Simulation summary

| Formula | Symmetry | measured | Method | Average volume per atom [Å³/atom] |
|---|---|---|---|---|
| In | Im-3m | In (I4/mmm): volume 26.02 Å³/atom (diffraction) | PET-MAD-S 1.6 (machine-learned potential) | 26.4 |
| BiBr₃ | C2/m, #12 | volume 36.37 Å³/atom (diffraction) | DFT (LDA) | 32.5 |
| Y₂InAlO₆ | R3, #146 | - | SevenNet-0 (machine-learned potential) | 12.5 |
| Ga₃AsP₂ | Cmc2₁, #36 | - | DFT (PBEsol) | 20.9 |
| cubic perovskite CsCdBr₃ | Pm3̄m, #221 | volume 30.28 Å³/atom (diffraction) | DFT (PBEsol) | 33.0 |
| KSnAs | P6₃mc, #186 | volume 31.21 Å³/atom (diffraction) | DFT (PBEsol) | 30.8 |
| WMoSe₄ | Pmmn, #59 | - | optB88-vdW | 21.4 |
| NaI₃O₈ | P4̄, #81 | - | DFT (r2SCAN) | 16.0 |
| In₃Al₃SbP₂As₃ | P31m, #157 | - | DFT (r2SCAN) | 25.6 |
| LaY₃Ta₂Nb₂O₁₆ | C2, #5 | - | DFT (PBEsol) | 12.4 |
| Se₅S₄ | P1, #1 | - | PET-OMAD-S+D3(BJ) (machine-learned potential) | 21.2 |
| Al₂NP | R3m, #160 | - | PET-OMat-S+D3(BJ) (machine-learned potential) | 14.8 |
| PbSnO₂ | P4mm, #99 | - | DFT (LDA) | 17.6 |
| LiBe2PbGe | P4/nmm | - | DFT (PBE) | 17.1 |
| wurtzite CdTe | P6₃mc, #186 | CdTe (F-43m): volume 34.01 Å³/atom (diffraction) | Stillinger-Weber (force field) | 34.0 |
| Ta3Nb3C5N | Pm | - | MACE-MPA-0 (machine-learned potential) | 12.0 |